crystal; symmetry; method; result; observed
BaO8P2Si; R-3m; r2SCAN meta-GGA; "DOS effective mass md* of the conduction band 0.68 m_e; CB effective density of states at 300 K 1.4e+19 cm⁻³; splitting between the lowest and second-lowest conduction bands 1.17 eV; hole effective mass mh* 2.5 m_e; hole DOS effective mass 8.9 m_e; effective density of states in the valence band at 300 K 6.6e+20 cm⁻³"; -
LaMg3Ge2; C2/m; r2SCAN meta-GGA; "average Bader volume per La atom 25.5 Å3; average Bader volume per Mg atom 8.8 Å3; average Bader volume per Ge atom 41.4 Å3"; -
intermetallic TiFeRhSn; F-43m; r2SCAN meta-GGA; "unscreened Drude plasma energy 2.77 eV; lowest plasmon energy 15.89 eV; solar energy absorption of an opaque layer 48 %; daylight transmission at 10 nm thickness 21 %; mean interband ε″ (800–2500 nm) 30"; -
BHO2; P21/c; r2SCAN+rVV10; "hole eff. mass (7° from [10−1]) 10 m_e; b-axis hole effective mass 16 m_e; hole eff. mass (6° from [101]) 18 m_e"; -
CaCoF4; I41/a; r2SCAN+U; "first-neighbor distance r(Co–F) 1.97 Å; first-neighbor distance r(Ca–F) 2.32 Å"; -
Ag6CdTe4; I-42m; r2SCAN+rVV10; "CIELAB lightness L* 69; a* 1; b* value -5; C* value in CIELAB color space 5"; -
strontium zinc silicide SrZn4Si3; P4/mmm; r2SCAN meta-GGA; "occupation n_3d per Zn atom 10; zinc 3d band centre (filled states only, Fermi level at zero) -7.87 eV; occupation n_3p per Si atom 3.9; silicon 3p band centre (filled states only, Fermi level at zero) -3.39 eV"; -
La4SiSbSe2; P2/m; r2SCAN+rVV10; DOS(EF) (with SOC) 0.29 per eV per atom; -
intermetallic Ni2TaIn; Fm-3m; r2SCAN meta-GGA; atomic volume 14.4 Å3/atom; -
magnesium zirconium phosphide MgZrP; P4/nmm; r2SCAN meta-GGA; "real part of the dielectric function at 633 nm 14; dielectric loss factor ε″ at 633 nm wavelength 7.0"; -
AgBiFe2O6(O2); P1; r2SCAN+U; "occupation n_3d per Fe atom 5.7; Fe 3d-band center vs. VBM (occupied states) -5.79 eV; occupation n_2p per O atom 4.8; O 2p-band center vs. VBM (occupied states) -3.54 eV"; -
lanthanum manganese iron oxide La2MnFeO6; P-1; r2SCAN+U; "average Bader volume per La atom 17.4 Å3; average Bader volume per Mn atom 6.6 Å3; average Bader volume per Fe atom 8.3 Å3; average Bader volume per O atom 11.6 Å3"; -
O7RhSbY2; Imma; r2SCAN meta-GGA; "shear modulus μ 106 GPa; Young's modulus of elasticity 269 GPa; Poisson's ratio ν 0.27; ρ_calc 6.36 g/cm³; hydrostatic bulk modulus 195 GPa; A^U 0.05"; -
Rb2BeSnTe4; Fddd; r2SCAN+rVV10; atomic volume 37.8 Å3/atom; -
CuZnGa4; I4/mcm; r2SCAN meta-GGA; "interband part of Im ε(ω) at a photon energy of 0.5 eV 88; interband part of Im ε(ω) at a photon energy of 0.75 eV 82; interband part of Im ε(ω) at a photon energy of 1 eV 75; interband part of Im ε(ω) at a photon energy of 1.25 eV 85; interband part of Im ε(ω) at a photon energy of 1.5 eV 64; interband part of Im ε(ω) at a photon energy of 2 eV 38"; -
ZnSb2; P43212; r2SCAN+rVV10; "principal component of the electric field gradient at the zinc site -0.76 ×10²¹ V/m²; quadrupole asymmetry parameter for zinc 0.60; magnitude of CQ(Zn) 2.24 MHz; highest Zn NQR frequency 0.632 MHz"; -
F2HMgRb; P4/mmm; r2SCAN meta-GGA; "mean Bader charge on rubidium atoms 0.85 e; mean Bader charge on magnesium atoms 1.76 e; mean Bader charge on hydrogen atoms -0.79 e; mean Bader charge on fluorine atoms -0.91 e"; -
intermetallic ScZr2Rh; P4mm; r2SCAN meta-GGA; "first-neighbor distance r(Sc–Rh) 2.80 Å; first-neighbor distance r(Zr–Rh) 2.83 Å; Zr–Zr nearest-neighbor distance 3.13 Å"; -
Sc4Ru2CuSn; R-3m; r2SCAN meta-GGA; "stiffness coefficient c11 183 GPa; stiffness coefficient c12 96.5 GPa; stiffness coefficient c13 84.2 GPa; stiffness coefficient c33 186 GPa; stiffness coefficient c44 32.7 GPa; stiffness coefficient c14 -13.0 GPa"; -
barium protactinium plutonium oxide Ba2PaPuO6; P21/c; HSE06 hybrid DFT; theoretical minimum vertical gap between the valence and conduction bands 2.82 eV; -
hexagonal H3LaO3; P63/m; r2SCAN meta-GGA; "hydrostatic pressure coefficient of the energy gap 46.7 meV/GPa; theoretical volumetric deformation potential of the energy gap -2.88 eV; theoretical rate of change of the minimum vertical gap with the natural logarithm of volume -2.88 eV; hydrostatic bulk modulus 61.7 GPa"; -
Hg2AuInS4; I-42m; r2SCAN+rVV10; "real part of the dielectric function at 633 nm 8.8; dielectric loss factor ε″ at 633 nm wavelength 4.3"; -
Sr3Pd4Ge4; Immm; r2SCAN meta-GGA; "CIELAB lightness L* 79; a* -3; b* value 10; C* value in CIELAB color space 11"; -
SeTe; P212121; r2SCAN+rVV10; K0 10 GPa; -
Po2Rb3S2Ta; Fmm2; r2SCAN+rVV10; "principal component of the electric field gradient at the sulfur site -1.89 ×10²¹ V/m²; quadrupole asymmetry parameter for sulfur 0.71; magnitude of CQ(S) 3.17 MHz; highest S NQR frequency 1.72 MHz"; -
barium copper scandium oxide Ba4Cu2Sc2O9; Fmmm; r2SCAN shifted to the HSE06 gap; "theoretical absorption onset energy minus bandgap 0.08 eV; absorption threshold for vertical transitions at α = 10 μm⁻¹ 2.59 eV; direct contribution to the absorption coefficient at 589 nm 0.00 per μm; maximum theoretical PV efficiency for a 0.5-micrometer-thick absorber (direct absorption only) 13.3 %"; -
CoPd3; R-3m; r2SCAN meta-GGA; net magnetic moment μ 0.76 μB per atom; CoPd3 (alloy, Fm-3m): saturation moment per atom = 0.85 μB (magnetic induction)
nickel zinc germanide Ni3Zn3Ge; R-3m; r2SCAN meta-GGA; "reflectivity (450 nm) 39 %; reflectivity (550 nm) 59 %; reflectivity (633 nm) 60 %; reflectivity (650 nm) 61 %"; -
yttrium platinum silicide YPt2Si2; P4/nmm; r2SCAN meta-GGA; "first-neighbor distance r(Pt–Si) 2.39 Å; first-neighbor distance r(Y–Si) 3.18 Å"; -
β-Na2O7U2; -; r2SCAN meta-GGA; "mean Bader charge on sodium atoms 0.91 e; mean Bader charge on uranium atoms 3.00 e; mean Bader charge on oxygen atoms -1.12 e"; -
Mg5Rh4Pt; P4/mmm; r2SCAN meta-GGA; "hyperbolic bandwidth 0.00 eV; mean interband ε″ (800–2500 nm) 27"; -
magnesium manganese selenide MgMn2Se3; Immm; r2SCAN shifted to the HSE06 gap; "refractive index extrapolated to infinite wavelength 2.69; optical dielectric constant 7.25; refractive index at 589 nm 2.90; long-wavelength birefringence 0.038; Δn(589 nm) 0.064; absorption threshold for vertical transitions at α = 1 μm⁻¹ 2.88 eV"; -